First-principles data

Compound	Space group	System	Method	Remark	Result	measured
monoclinic Ca₂Ag₂Ni₇Au	Pm, #6	-	r2SCAN	-	average nearest-neighbor distance at the 6-coordinate Au site 2.570 Å	-
YSb2O4Cl	P4/mmm	-	PBEsol	-	mean atomic volume 15 Å³ per atom	-
orthorhombic Ba₅Bi₄	Cmce, #64	-	HSE06	-	calculated direct band gap 0.820 eV	-
HfTaSnTe6	P3m1	-	rev-vdW-DF2	-	density of electronic states g(E) within roughly 0.2 eV on either side of the Fermi level 0.601 states/eV per atom	-
vacancy-ordered double perovskite Rb2TeBr6	Fm-3m	-	r2SCAN0	-	calculated electronic band gap 3.4 eV	optical gap 2.19 eV (optical)
Sn4HfZr3S12	Pm	-	HSE06	-	unit cell dimension a 9.501 Å; length of lattice vector b 3.716 Å; lattice parameter c 14.25 Å; mass density 4.330 g/cm³; average nearest-neighbor distance 2.554 Å; β (conventional cell) 90.15 °	-
hexagonal Pd₂Ge₃	P6₃/mmc, #194	-	PET-OMat-S (machine-learned potential)	-	mean atomic volume 18 Å³ per atom	-
tetragonal Eu₂STe	P4/mmm, #123	uniaxial strain ∥ [100]: +1%	PBEsol	-	lattice parameter c 6.096 Å; mass density 6.789 g/cm³; average nearest-neighbor distance 3.048 Å; min. Eu–1NN distance 3.048 Å; distance from Eu to its farthest first-shell neighbor 3.050 Å; mean transverse strain ε_trans -0.287 %	-
rhombohedral Hf₂Mn₃Ru	R-3m, #166	-	PBEsol	-	mass density 12.18 g/cm³; average nearest-neighbor distance 2.584 Å; unit cell dimension a 4.856 Å; lattice parameter c 12.48 Å; average nearest-neighbor distance at the 6-coordinate Ru site 2.508 Å	-
orthorhombic MnTe₅	Cmmm, #65	-	LDA	not the ground state; doubtful	MAE (positive for easy axis) 0.067 meV atom⁻¹	-
LiLuNiSi	F-43m	on the lattice of LiScNiSi	r2SCAN	-	average nearest-neighbor distance 2.571 Å; average nearest-neighbor distance at the 8-coordinate Lu site 2.571 Å	-
cubic MgS₂	Pa-3, #205	-	HSE06@PBE	-	calculated direct band gap 3.732 eV	-
tetragonal TiTa₂Mo₅	I4/mmm, #139	-	MN15-L	-	calculated electronic band gap 0.0 eV	-
cubic NbMo	Pm-3m, #221	-	LDA	-	mean atomic volume 16 Å³ per atom	-
tetragonal Pb₂TiO₄	I4/mmm, #139	keeping the Ca₂TiO₄ lattice	TASK	doubtful	average electron effective mass 0.70 m₀	-
orthorhombic In₇AlSb₈	Amm2, #38	uniaxial strain ∥ [010]: -1%	HSE06	-	mean atomic volume 34 Å³ per atom	-
tetragonal Zn₅S₄Te	I-4, #82	-	Stillinger-Weber (force field)	without LO-TO splitting	top zone-centre optical mode 453 1/cm	-
tetragonal RuPt₃	P4/nmm, #129	at 5 GPa	r2SCAN	-	mean atomic volume 15 Å³ per atom	-
cubic HfFe₂Al	Fm-3m, #225	uniaxial strain ∥ [110]: +2%	r2SCAN	-	mean atomic volume 14 Å³ per atom	-
tetragonal MgFePd₆	P4/mmm, #123	(001) in-plane biaxial strain of +2%	EAM (force field)	-	mean atomic volume 15 Å³ per atom	-
triclinic C₄H₂₀B₄Cl₂N₂O₆	P-1, #2	at 2 GPa	vdW-DF3-opt2	-	calculated direct band gap 3.902 eV	-
C31H19N3	Cc	at 4.5 GPa	r2SCAN+D3(BJ)	doubtful: the cell isn't fully relaxed	mean atomic volume 8 Å³ per atom	C31H19N3 (Cc) at ambient pressure: volume 10.31 Å³/atom (102 K, diffraction)
NbRhAl5	P4/mmm	-	PBEsol	-	mean atomic volume 16 Å³ per atom	-
tetragonal BaAuZn₂Si	I4mm, #107	-	PBEsol	-	min. optical phonon freq. at Γ (imag. as negative) 80.92 1/cm	-
trigonal Na₂Ta₂Se₃S	P3m1, #156	-	PET-OMat-S (machine-learned potential)	-	bulk modulus B 69 GPa	-
orthorhombic Co₂PdSiO₄	Fmm2, #42	(001) in-plane biaxial strain of -3%	MACE-MPA-0 (machine-learned potential)	-	elastic strain energy 8.467 meV atom⁻¹; mean in-plane stress (negative in compression) -3.790 GPa	-
hexagonal Zr₆FeAl₂	P-62m, #189	-	PBEsol	-	formation energy -0.3 eV atom⁻¹	-
trigonal Rh₂Au	P-3m1, #164	-	MGGAC	-	density of electronic states g(E) within roughly 0.2 eV on either side of the Fermi level 1.189 states/eV per atom; mean carrier speed at the Fermi energy 3.811 10⁵ m/s	-
tetragonal MnRh₂In₄	P4/mmm, #123	-	r2SCAN	-	mean atomic volume 19 Å³ per atom	-
rhombohedral GdInSe₂	R-3m, #166	-	MACE-MPA-0 (machine-learned potential)	-	elastic modulus C44 19.22 GPa; Poisson's ratio (Hill) 0.230; polycrystalline P-wave velocity 3.115 km/s; polycrystalline transverse sound velocity 1.845 km/s; θ_D from elastic constants 196.1 K	-
tetragonal RuNi₈	I4/mmm, #139	-	MACE-MPA-0 (machine-learned potential)	-	Voigt–Reuss–Hill shear modulus 97.89 GPa; Young's modulus (Voigt–Reuss–Hill average) 255.0 GPa; elastic modulus C11 369.4 GPa; elastic modulus C12 101.6 GPa; elastic modulus C13 173.9 GPa; elastic modulus C33 300.2 GPa	-
tetragonal ZrPt₂Ni	I4/mmm, #139	-	r2SCAN	-	min. optical phonon freq. at Γ (imag. as negative) 108.0 1/cm	-